Simulation summary

formula & symmetry & case & functional & result & measured \\
\hline
B1 yttrium monosulfide & - & under biaxial strain of -1.6% in the (001) plane & r²SCAN & resistivity times mean free path, ρλ (in the basal plane) 9.699 10⁻¹⁶ Ω m²; resistivity times mean free path, ρλ (along c) 10.27 10⁻¹⁶ Ω m²; energy relative to the unstrained cell 9.505 meV/atom; mean in-plane stress, positive in tension -4.699 GPa & - \\
anti-rutile dititanium nitride & - & under biaxial strain of +2.4% in the (001) plane & GGA-PBEsol & resistivity times mean free path, ρλ (along c) 7.818 10⁻¹⁶ Ω m²; energy relative to the unstrained cell 19.51 meV/atom; mean in-plane stress, positive in tension 10.35 GPa & - \\
L12 Pt$_3$Zn & Pm$\bar{3}$m & - & r²SCAN & energy of formation -0.4 eV/atom & - \\
rock-salt cesium bromide & Fm$\bar{3}$m & - & PET-OMAD-S (machine-learned potential) & Poisson's ratio (Hill average) 0.302; longitudinal speed of sound in a polycrystal 2.259 km/s; transverse speed of sound in a polycrystal 1.204 km/s; elastic Debye temperature 111.4 K & CsBr (CsCl structure, Pm-3m): longitudinal speed of sound = 2.464 km/s (polycrystal, derived from elastic constants and density, VRH average), Debye temperature = 136.8 K (293 K, from elastic constants, Hill average of single-crystal constants); CsBr (CsCl type, Pm-3m): transverse speed of sound = 1.408 km/s (single crystal, 298 K, Hill average of single-crystal constants, ultrasonic pulse); CsBr (Pm-3m): Poisson's ratio = 0.259 (polycrystal, 300 K, Hill average computed from single-crystal elastic constants) \\
wurtzite MgO & P63mc & - & GGA-PBEsol & mean electron mass 0.34 m_e & - \\
InAl$_2$As$_2$Sb & I$\bar{4}$m2 & - & PET-OMAD-S+D3(BJ) (machine-learned potential) & bulk modulus 61 GPa & - \\
CsCl-type ScAg & - & - & r²SCAN & density of states within about 0.2 eV of the Fermi level 0.709 states/eV per atom; Drude plasma energy (mean over directions) 5.388 eV; resistivity times mean free path, ρλ (mean over directions) 9.857 10⁻¹⁶ Ω m² & - \\
WMoCAl & P3m1 & on the lattice of WMoCSi & GGA-PBEsol & resistivity from phonons at 300 K (in the basal plane) 22.85 μΩ cm; resistivity from phonons at 300 K (along c) 54.74 μΩ cm; electron-phonon coupling constant λ 0.467; electrons' mean free path at 300 K 4.396 nm & - \\
zinc-blende AlAs & F-43m & - & PET-MAD-S 1.6 (machine-learned potential) & volume 23 Å³/atom & volume = 22.67 Å³/atom (diffraction) \\
Ti$_2$CGe MAX phase & P6$_3$/mmc & under biaxial strain of +2% in the (0001) plane & GGA-PBEsol & density of states within about 0.2 eV of the Fermi level 0.405 states/eV per atom; energy relative to the unstrained cell 10.28 meV/atom; mean in-plane stress, positive in tension 6.198 GPa & - \\
B2 RuTi & Pm-3m & - & GGA-PBE & density of states within about 0.2 eV of the Fermi level 0.256 states/eV per atom; mean Fermi velocity 7.064 10⁵ m/s; shear modulus (Hill average) 108.6 GPa; Young's modulus (Hill average) 278.8 GPa; elastic constant C11 416.3 GPa; elastic constant C12 114.1 GPa & - \\
NiAg$_2$Al & F$\bar{4}$3m & - & GGA-PBEsol & lowest optical phonon at the zone centre (negative if imaginary) 137.2 cm⁻¹ & - \\
cubic barium chloride & Fm$\bar{3}$m & pressurized to 2 GPa & PET-MAD-S 1.6 (machine-learned potential) & volume 31 Å³/atom & BaCl2 (Fm-3m) at ambient pressure: volume = 32.95 Å³/atom (diffraction) \\
Lu$_3$PbC & Pm$\bar{3}$m & at the lattice parameters of Sc$_3$PbC & GGA-PBEsol & lowest optical phonon at the zone centre (negative if imaginary) 111.5 cm⁻¹ & - \\
ordered Li$_2$Se$_{0.5}$S$_{0.5}$ & R$\bar{3}$m & 2/2 SL & GGA-PBEsol & computed band gap 2.8 eV & - \\
CaPb$_3$ & Pm$\bar{3}$m & - & GGA-PBEsol & volume 29 Å³/atom & volume = 29.25 Å³/atom (diffraction) \\